Crystal & Space group & System & Method & Remark & Result & experiment \\
\hline
AlB2-type ZrB$_2$ & - & -1.6% uniaxial strain along [1-100] & HSE & - & lowest Γ-point phonon frequency excluding acoustic modes (imaginary reported as negative) 466.4 cm^-1 & - \\
InAl$_4$Sb$_3$As$_2$ & R3m & - & SevenNet-0 (machine-learned potential) & - & second-order elastic constant C$_{44}$ 17.72 GPa; Hill-averaged Poisson ratio 0.326; estimated Vickers hardness (empirical correlation) 2.945 GPa; aggregate compressional wave velocity V$_P$ 4.207 km s⁻¹; transverse acoustic velocity v$_T$ in polycrystalline form 2.136 km s⁻¹; Debye temperature derived from elastic moduli 232.9 K & - \\
PtIr2Cu3 & P-6m2 & +0.75% biaxial strain in the (0001) plane & HSE03 & - & average volume per atom 13.6 Å³ per atom & - \\
Cd$_6$S$_4$TeSe & Cm & - & r²SCAN & - & ΔH$_f$ -0.76 eV atom⁻¹ & - \\
HfMoNiSi$_2$ & I-4m2 & - & GAM & - & ΔH$_f$ -0.60 eV atom⁻¹ & - \\
MgYAuCu & F-43m & - & r²SCAN & - & mean free path l$_e$ of conduction electrons at room temperature 4.186 nm & - \\
Ba4SiGe & R-3m & - & GGA-PBEsol & - & incompressibility 23 GPa & - \\
HfPd$_5$ & Cmmm & - & MACE-MPA-0 (machine-learned potential) & - & ΔH$_f$ -0.63 eV atom⁻¹ & - \\
SnHfSi$_2$O$_7$ & C2 & - & DD-RSH-CAM & - & calculated band gap E$_g$ 5.28 eV & - \\
Zn5S3Te2 & C2 & +3% uniaxial strain along [010], other dimensions held & PET-OMat-S (machine-learned potential) & - & energy relative to the unstrained structure 5.091 meV per atom; longitudinal stress in uniaxial tension (+) or compression (−) 2.265 GPa & - \\
HfTiZn & P4/nmm & - & r²SCAN & - & lowest Γ-point phonon frequency excluding acoustic modes (imaginary reported as negative) 95.50 cm^-1 & - \\
SrPb$_2$SnO & P4/mmm & - & LAK & - & ΔH$_f$ -0.87 eV atom⁻¹ & - \\
tetragonal rutile SnO$_2$ & - & +1% biaxial strain in the (100) plane & rigid-ion Morse (force field) & without LO-TO splitting & highest phonon wavenumber at q = 0 (without LO–TO splitting) 848 cm^-1 & unstrained SnO2 (rutile, P42/mnm): highest zone-centre phonon = 779.2 cm⁻¹ (powder, Raman) \\
Hf$_2$SnSe$_4$Te$_2$ & C2/m & - & optB88-vdW & doubtful: the cell and its end members may not have kept one structure & mixing enthalpy with respect to C2/m Hf$_3$Se$_4$Te$_2$ and C2/m Sn$_3$Se$_4$Te$_2$ 58.48 meV per atom & - \\
ZnS & I4/m & - & SevenNet-l3i5 (machine-learned potential) & - & average volume per atom 24.1 Å³ per atom & ZnS (16-layer polytype, P63mc): volume = 19.78 Å³/atom (diffraction) \\
Pb$_2$TiS$_3$Se$_3$ & P3m1 & on the lattice of Sn2TiS3Se3 & PBEsol+DMFT & - & max. long-lived d moment (PM state) 0.042 μB; maximum short-time (τ = 0) d-shell moment 1.434 μB; mass enhancement factor 1.007 & - \\